Within HSE06, silver plumbite (Ag₂PbO₂) (C2/c) (under biaxial strain of +1.2% in the (010) plane) is found to have a theoretical smallest direct gap of 2.661 eV.
When BeO (wurtzite, P63mc) is measured, the band gap is 10.6 eV. beryllium oxide (BeO) (Pm3̄n) was studied in PBEsol, where its theoretical smallest direct gap equals 5.181 eV.
Within DD-PBE0, Cs₂Mg₃Zr₂S₈ (P1̄) is found to have a theoretical smallest direct gap of 3.453 eV.
Within PBEsol, BaP3 (C2/m) is found to have a theoretical smallest direct gap of 0.554 eV.
CdCN2 (R-3m) was studied in DSH, where its theoretical smallest direct gap equals 4.546 eV.
Within HSE06, K₃NaCl₄ (Cmmm) is found to have a theoretical smallest direct gap of 6.395 eV.
ZnGa₂SnO₆ (P3̄m1) was studied in HISS, where its theoretical smallest direct gap equals 2.078 eV.
Within TPSSh, CsLaO₂ (R3̄m) is found to have a theoretical smallest direct gap of 3.578 eV.
Within PBEsol, MgCu₂HfTe₄ (I4̄2m) is found to have a theoretical smallest direct gap of 0.862 eV.
Within PBEsol, CdZn₃Hg₂S₅Se (Cm) is found to have a theoretical smallest direct gap of 0.399 eV.
Within LDA, CsGaS₂ (C2) (in the unit cell of CsGaSe₂) is found to have a theoretical smallest direct gap of 2.783 eV.
Within GLLB-SC, tetragonal silicon disulfide is found to have a theoretical smallest direct gap of 5.424 eV.
RbNaMg₂As₂ (P4mm) (in the unit cell of KNaMg₂As₂) was studied in HSE06, where its theoretical smallest direct gap equals 1.742 eV.
Measurements on In0.5Al0.5P (zincblende random alloy, F-43m) find a smallest direct gap of 2.6 eV (film, low-temperature optical absorption). CuPt-ordered InAlP₂ (R3m) (under biaxial strain of -3% in the (0001) plane) was studied in DSH, where its theoretical smallest direct gap equals 2.391 eV.
Within HSE06, AgSbO2 (C2/c) (on the lattice of NaSbO2) is found to have a theoretical smallest direct gap of 2.199 eV.
In experiments on unstrained SiO2 (P42/mnm), the optical gap is 8.75 eV (single crystal, 290 K, optical absorption threshold). Within r2SCAN, β-cristobalite silica (I4̄2d) (under biaxial strain of +1.6% in the (001) plane) is found to have a theoretical smallest direct gap of 6.429 eV.